First-principles data

Q: What does EAM (force field) give for hcp Mg (biaxial ε∥ = -2.4%, (11-20) plane)?
A: The lowest zone-center optical phonon frequency (negative if imaginary) is 112.7 cm-1.

Q: What does PBEsol give for VPb2AlO6 (Amm2, orthorhombic) (remark: doubtful)?
A: The electron effective mass is 0.96 mₑ.

Q: What does GFN1-xTB (tight binding) give for α-Si3N4 (P31c) (at 1.5 GPa)?
A: The computed Eg (direct) is 4.855 eV.
In experiments on Si3N4 (P31c) at ambient pressure, the optical gap is 5.6 eV (powder, diffuse reflectance edge).

Q: What does vdW-DF give for CoFeSi4 (R-3m, rhombohedral) (uniaxially strained by -1.2% along [1-100])?
A: The volume per atom is 13.5 Å³/atom.

Q: What does PW91 give for BiPtY (F-43m, cubic) (uniaxially strained by +0.8% along [001])?
A: The lowest zone-center optical phonon frequency (negative if imaginary) is 106.6 cm-1.

Q: What does r2SCAN+rVV10 give for BaAl2HfO6 (P4/mmm)?
A: The computed band gap is 2.53 eV.

Q: What does optB88-vdW give for SnMgO2 (P2_1/m, monoclinic) (shear strain of +2.4% between the [001] and [010] directions)?
A: The computed Eg (direct) is 2.397 eV.

Task: estimate the PW91 result for a nanosheet of WSeTe (remark: doubtful).
Answer: E_vac − E_CBM 3.33 eV